When Li4AgCl5 in R-3m is calculated with PET-OMAD-S (machine-learned potential), the volume per atom is 17.1 Å³/atom.
When Cd3SeTe2 in P3m1 (ε_[1-100] = +1%, uniaxial) is calculated with DFT (PBE), the E_strain is 0.339 meV/atom and the longitudinal stress in uniaxial tension (+) or compression (−) is 0.384 GPa.
We ran PET-OMat-S (machine-learned potential) on Ti2NbGe6 in C222 and found that its volume per atom is 16.3 Å³/atom.
When PbSi5Ge6 in C2 is calculated with GFN1-xTB (tight binding) (remark: without LO-TO splitting), the ω_max(Γ) is 326 cm⁻¹.
In the lab, unstrained HfO2 (P21/c) shows a volume of 11.53 Å³/atom (diffraction). When t-hafnium(IV) oxide (under biaxial strain of -2.4% in the (001) plane) is calculated with PET-MAD-S 1.6+D3(BJ) (machine-learned potential), the volume per atom is 10.6 Å³/atom.
When TiSnS4 in P3m1 (at 1.5 GPa) is calculated with PBE+rVV10L (remark: doubtful: the gap is so narrow that the bands may be inverted), the average electron effective mass is 0.67 mₑ.
When unstrained Na2OsO4 (hexagonal, P-62m) is measured, a = 9.613, c = 3.157 Å (powder, 300 K, synchrotron XRD). When Na2OsO4 in P-62m (under biaxial strain of -2.4% in the (0001) plane) is calculated with DFT (PBE), the unit-cell parameter a is 9.463 Å, the lattice parameter c is 3.224 Å, the mass density is 5.981 g/cm^3, the average distance from each atom to its closest neighbor is 2.032 Å, the shortest center-to-vertex distance in the Na coordination polyhedron is 2.257 Å and the d_max from Na to its first coordination shell is 2.762 Å.
We ran DFT (LDA) on Sn2SSe3 in P3m1 and found that its volume per atom is 23.8 Å³/atom.
We ran DFT (PBEsol) on GeSb2Se4 in I-4m2 (at 1 GPa) and found that its unit-cell parameter a is 5.620 Å, its lattice parameter c is 11.07 Å, its mass density is 6.006 g/cm^3, its average distance from each atom to its closest neighbor is 2.773 Å, its shortest center-to-vertex distance in the Ge coordination polyhedron is 2.723 Å and its d_max from Ge to its first coordination shell is 2.811 Å.
When SnCO4 in R-3m is calculated with HSE06@PBE, the calculated E_gap is 3.66 eV.
When ScBi2FeO6 in R3 (under biaxial strain of -2% in the (0001) plane) is calculated with DFT (PBE), the highest spin moment of any atom is 3.927 μ_B, the E_strain is 9.304 meV/atom and the avg. in-plane stress (+ = tension) is -5.435 GPa.
We ran DFT (r2SCAN) on LaYAl2O6 in I-42m (-1.5% biaxial strain in the (001) plane, other dimensions held) and found that its average distance from each atom to its closest neighbor is 1.981 Å, its shortest center-to-vertex distance in the Al coordination polyhedron is 1.870 Å and its d_max from Al to its first coordination shell is 1.887 Å.